First-principles data

With HSEsol, we obtain for KCsP₃ (space group Fmmm) an E_f of -0.5 eV per atom.
With DFT-r2SCAN, we obtain for cotunnite-type strontium dihydride a computed lowest direct bandgap of 4.36 eV.
With DFT-HSE06, we obtain for Au₅S₂Br (space group Cmme) a computed lowest direct bandgap of 1.82 eV.
With r²SCAN+rVV10, we obtain for Ta₂PdS₆ (space group C2/m) an average volume per atom of 20 Å³ per atom. Experimentally, it has a volume of 19.25 Å³/atom (diffraction).
Calculations on BiAsO₄ (bismuth orthoarsenate) (space group I4₁/a) with r²SCAN+rVV10 yield a net magnetic moment μ of 0.0 Bohr magnetons per atom.
With DFT-r2SCAN, we obtain for Pt₄CaKSi₂ (space group P4/mmm) a computed VBM–CBM gap of 0.0 eV.
With DFT-HSE06, we obtain for rosiaite-type strontium metaantimonate a computed VBM–CBM gap of 4.9 eV. When SrSb2O6 (P-31m) is measured, the band gap is 5.0 eV (powder, optical).
Calculations on PbCl₂ (plumbous chloride) (space group Fm3̄m) with a fit to the RPA's screening (on r²SCAN's bands) yield a screening parameter of 1.22 Å⁻¹.
Calculations on Gd2B3C2 (space group Cmmm) with DFT-r2SCAN yield a highest magnetic moment on any atom of 6.99 μB, a magnetisation μ_0M of 0.00 T, a spin polarization ratio at the Fermi energy (absolute value) of 0.0 % and an energy gain of the FM state over the most stable alternative spin configuration of -4 meV per magnetic atom.
With DFT-r2SCAN, we obtain for AuUGe (space group P6₃/mmc) a highest magnetic moment on any atom of 2.56 μB, a magnetisation μ_0M of 0.00 T, a spin polarization ratio at the Fermi energy (absolute value) of 0.0 % and an energy gain of the FM state over the most stable alternative spin configuration of -35 meV per magnetic atom.
With DFT-r2SCAN, we obtain for Li2Ag4S3 (space group I-42m) a density of 4.90 g/cm³ and a cohesive energy of 3.20 eV per atom.
With DFT-PBE, we obtain for double perovskite RuLa₂LiO₆ an average volume per atom of 13 Å³ per atom. As measured, RuLa2LiO6 (P21/c) has a volume of 12.20 Å³/atom (diffraction).